When triclinic C6H12N2O8 [P-1, no. 2] is calculated with PET-OMat-S+D3(BJ) (machine-learned potential), the average volume per atom is 8.8 Å3/atom. Experiment gives it a volume of 8.99 Å³/atom (120 K, diffraction). We ran SevenNet-l3i5 (machine-learned potential) on tetragonal YAlO2S [P4mm, no. 99] (-3.6% biaxial strain in the (001) plane) and found that its average volume per atom is 14.0 Å3/atom. When tetragonal Ca-Au-Mg compound Ca5Au4Mg [P4/mmm, no. 123] (-2.4% uniaxial strain along [001]) is calculated with SOGGA, the average volume per atom is 23.8 Å3/atom. When tetragonal RbIF [I4/mmm, no. 139] is calculated with r2SCAN, the average volume per atom is 30.5 Å3/atom. When orthorhombic Ba2InMnO5 (barium indium manganese oxide) [Ima2, no. 46] is calculated with PBE+U, the average volume per atom is 16.1 Å3/atom. We ran r²SCAN+rVV10 on monoclinic CaOF [C2/m, no. 12] (+2.4% biaxial strain in the (001) plane) and found that its average volume per atom is 13.2 Å3/atom. We ran PBEsol on orthorhombic Lu-Ni-In compound LuNiIn2 [Cmcm, no. 63] (+1.2% biaxial strain in the (001) plane) and found that its average volume per atom is 19.6 Å3/atom. When hexagonal SrHOCl [P63mc, no. 186] (+0.75% biaxial strain in the (11-20) plane) is calculated with r2SCAN, the average volume per atom is 18.7 Å3/atom. We ran LAK on cubic barium bismuthate [Pm-3m, no. 221] and found that its average volume per atom is 17.2 Å3/atom. In the lab, BaBiO3 (C2/m) shows a volume of 16.35 Å³/atom (diffraction). We ran PBEsol on orthorhombic Ba-Mg-Ni compound BaMg5Ni2 [Immm, no. 71] and found that its average volume per atom is 21.9 Å3/atom. We ran r2SCAN on rhombohedral SrPd4O8 (strontium palladium oxide) [R-3m, no. 166] and found that its average volume per atom is 15.1 Å3/atom. We ran r2SCAN on monoclinic Ag3BiSe4 (silver bismuth selenide) [Pc, no. 7] and found that its average volume per atom is 28.1 Å3/atom. We ran HSE06 on Ge3Si4C3 [Cm] (at 4 GPa) and found that its average volume per atom is 13.8 Å3/atom. When hexagonal Ni2Mo3O8 (nickel molybdenum oxide) [P63mc, no. 186] (+1% biaxial strain in the (0001) plane) is calculated with PBEsol (remark: doubtful: this method may have relaxed the cell to another structure than the given one), the average volume per atom is 11.1 Å3/atom. We ran LDA on cubic Pb3WO6 (lead tungsten oxide) [Fm-3m, no. 225] and found that its average volume per atom is 15.3 Å3/atom. We ran BEEF-vdW on In9GaPb2 [P4/mmm] (+0.5% biaxial strain in the (010) plane) and found that its average volume per atom is 29.2 Å3/atom. When cubic Mg-Ta-Ru-Cu compound MgTaRuCu [F-43m, no. 216] is calculated with vdW-DF3-opt2, the average volume per atom is 14.9 Å3/atom. We ran PBEsol on monoclinic Ba2SiOSe3 [P21/m, no. 11] and found that its average volume per atom is 29.2 Å3/atom. When trigonal Ag2TiN2 (silver titanium nitride) [P-3m1, no. 164] is calculated with r²SCAN+SOC, the average volume per atom is 12.5 Å3/atom. We ran GFN1-xTB (tight binding) on In3AlNAs3 [P3m1] and found that its average volume per atom is 22.7 Å3/atom. We ran mBEEF on hexagonal PbGeTeO6 [P-6c2, no. 188] and found that its average volume per atom is 13.8 Å3/atom. When Fe2CoNi5 [Pmmm] is calculated with EAM (force field), the average volume per atom is 11.1 Å3/atom. We ran PET-MAD-S 1.6 (machine-learned potential) on CsCd4Bi3 [P4/mmm] (-1.2% uniaxial strain along [110]) and found that its average volume per atom is 33.9 Å3/atom. When L10 AuCu [P4/mmm] (+1.6% uniaxial strain along [110]) is calculated with vdW-DF3-opt2, the average volume per atom is 14.5 Å3/atom. In the lab, unstrained AuCu (P4/mmm) shows a volume of 14.39 Å³/atom (diffraction).